Computed values

orthorhombic CuMgVO$_{4}$ (Cmcm), gap: G0W0, wavelength: 248, period: 100, width: 30, height: 150; Meep, on r2SCAN with the gap of G0W0 from r2SCAN; ER of the wire-grid polarizer (WGP) at 248 nm: 8.1 dB; wire-grid transmittance T at λ = 248 nm: 61 %
Sr3AlSb3 (Cmce); r2SCAN+rVV10; ρ: 4.56 g cm⁻³; energy above the convex hull of competing phases: -25 meV/atom; cohesive energy per atom: 3.64 eV per atom [expt.: density = 4.68 g/cm³ (orthorhombic, directly measured density)]
tetragonal CuIn$_{2}$Se$_{4}$ (I$\bar{4}$); anisotropic Eliashberg theory in r2SCAN; T$_{c}$ (anisotropic Eliashberg, r2SCAN): 0.0 K
orthorhombic CaTaB$_{4}$ (Pbam); r2SCAN meta-GGA; G: 153 GPa; Young's modulus E: 360 GPa
orthorhombic Sc$_{6}$Co$_{2}$In (Immm), (011) slab; r2SCAN meta-GGA; surface energy per unit area: 1.46 J/m2
orthorhombic Sr$_{2}$CuSi$_{3}$ (Fmmm), species: O2; r2SCAN meta-GGA; −ΔE$_{rxn}$ for O$_{2}$ uptake: 9.99 eV per molecule; relative mass taken up as O$_{2}$ in the first step: 18.7 %
defect chalcopyrite cadmium gallium telluride; MPB, on r2SCAN+rVV10 with the gap of HSE06; minimum pitch between two waveguides at 1550 nm: 1238 nm
trigonal NaTlNiF$_{6}$ (P$\bar{3}$1c); HSE06 hybrid DFT; average volume per atom: 14.3 Å3/atom
rhombohedral NiPtF$_{6}$ (R$\bar{3}$); r2SCAN meta-GGA; bulk modulus K: 51 GPa
trigonal YAlTeO$_{6}$ (P312), temperature: 300; Boltzmann equation in r2SCAN; κ$_{l}$,avg at T = 300 K (r²SCAN): 13.01 W m-1 K-1; κ$_{lat}$ along the lowest-conductivity axis (T = 300 K, BTE, r²SCAN): 10.94 W m-1 K-1; ratio of maximum to minimum directional lattice thermal conductivity at 300 K from the Boltzmann transport equation with the r2SCAN functional: 1.28; average frequency-normalised phonon linewidth at 300 K (Boltzmann transport, r2SCAN): 0.89 %; fraction of the phonon thermal conductivity carried by interband tunneling at 300 K (r2SCAN BTE): 1.30 %
tetragonal TiSnO$_{4}$ (I4$_{1}$md), spin-unpolarized; r2SCAN meta-GGA; theoretical direct gap E$_{g}$^dir: 2.20 eV
elpasolite Cs$_{2}$LiTmCl$_{6}$; r2SCAN meta-GGA; min. mode Gruneisen parameter at Γ (wavenumbers over 50 cm⁻¹): 0.84; mode Grüneisen parameter of the highest-frequency zone-center phonon: 0.97; frequency shift per unit pressure of the highest Gamma-point phonon: 11.74 cm⁻¹ per GPa; highest zone-centre vibrational wavenumber excluding the longitudinal-optical (LO) shift: 286 cm^-1; pressure derivative of the highest Raman-active phonon frequency: 11.74 cm⁻¹ per GPa; hydrostatic bulk modulus: 24 GPa
ZrFe4Al (F-43m); GGA-PBEsol; mean linear thermal expansion coefficient at 300 K (full QHA, PBEsol): 7.8 10⁻⁶/K; fraction of the positive expansion contribution compensated by NTE modes (mode Grüneisen parameter γ$_{i}$ < 0) at 300 K, calculated with PBEsol: 0.00 %
monoclinic Zr$_{2}$FeNi$_{6}$ (C2/m), (001) slab; r2SCAN meta-GGA; workfunction: 4.75 eV
monoclinic AgMg$_{2}$InSe$_{4}$ (Cm); r2SCAN+rVV10; enthalpy of formation: -0.95 eV per atom
FeSbS (P21/c), (010) surface, no spin; r2SCAN meta-GGA; surface energy per unit area: 1.02 J/m2
cubic ordered GaAs$_{0.25}$P$_{0.75}$ (P$\bar{4}$3m); HSE06 hybrid DFT; theoretical bandgap energy: 1.95 eV [expt.: GaAs0.25P0.75 (alloy, F-43m): band gap = 2.12 eV (300 K, indirect, single-crystal epitaxial film, optical measurement)]
triclinic Cu$_{3}$ZnW$_{4}$O$_{16}$ (P1); r2SCAN+U; bulk modulus K: 130 GPa
Sc3Te4 (R3m); vdW-DF-cx; magnetic moment per atom: 0.00 μB per atom
vanadium(IV) oxide(M1); r2SCAN meta-GGA; ρ: 4.72 g cm⁻³; energy above the convex hull of competing phases: 15 meV/atom; cohesive energy per atom: 6.07 eV per atom [expt.: density = 4.65 g/cm³, cohesive energy = 5.96 eV per atom (heats of formation)]
monoclinic PbTi$_{2}$O$_{6}$ (C2/m); HSE06, of the electrons alone, at long wavelengths; birefringence: 0.149; refractive index n: 2.359
SmRhSn (P-62m), (11-21) surface; r2SCAN meta-GGA; surface energy per unit area: 1.14 J/m2
rhombohedral CdAlSbTe (R3m); r2SCAN's bands fitted to HSE06's (with spin-orbit coupling); SOC-included HSE06 gap of the input bands: 1.52 eV
monoclinic LaNi$_{2}$B$_{2}$ (C2/c); r2SCAN meta-GGA; average volume per atom: 13.1 Å3/atom
rhombohedral Sb$_{2}$TeBr (R$\bar{3}$m); r2SCAN+rVV10; a-axis lattice thermal conductivity at 300 K (r2SCAN, phonon BTE): 2.86 W m-1 K-1; κ$_{ph}$(300 K) parallel to b from the Peierls–Boltzmann equation at the r²SCAN level: 2.86 W m-1 K-1; κ$_{L}$ along c at 300 K (r2SCAN-BTE): 0.41 W m-1 K-1; mean free path above which phonons carry half of the heat at 300 K (Boltzmann transport, r²SCAN): 15.2 nm; isotropic average of the lattice thermal conductivity tensor at 300 K without isotopic disorder (phonon Boltzmann equation, r2SCAN meta-GGA): 2.06 W m-1 K-1; proportion of heat-carrying phonon scattering due to four-phonon interactions in an r2SCAN BTE calculation at 300 K: 13.0 %
monoclinic CuNbO$_{3}$ (C2/m); r2SCAN+rVV10; enthalpy of formation: -2.17 eV per atom
CrB-type SrSi (Cmcm); r2SCAN meta-GGA; hyperbolic window width ΔE: 0.00 eV; metric chroma (C*): 6; lightness index L*: 69; a* value: -6; CIE 1976 colour parameter b*: 2; smallest principal plasma frequency ħω_p: 1.44 eV
trigonal ordered ZnSe$_{0.8}$S$_{0.2}$ (P3m1); DD-RSH-CAM with spin-orbit coupling; theoretical bandgap energy: 3.02 eV [expt.: ZnSe0.8S0.2 (P63mc): band gap = 2.84 eV (nanostructure, UV-vis absorption edge)]
thortveitite-type lutetium disilicate; an optimally tuned hybrid (PBE-based); tuned SR EXX fraction: 33.5 %; second central moment of the Wannier function used in the tuning procedure: 0.93 Å²
monoclinic PbCu$_{2}$O$_{2}$ (C2/c); r2SCAN+U+rVV10; magnetic moment per atom: 0.00 μB per atom
orthorhombic perovskite scandium chromite; HSE06, on the structure from r2SCAN+U; ion-clamped dielectric constant: 4.87
orthorhombic La$_{4}$P$_{3}$Se (Cmmm); r2SCAN meta-GGA; enthalpy of formation: -1.99 eV per atom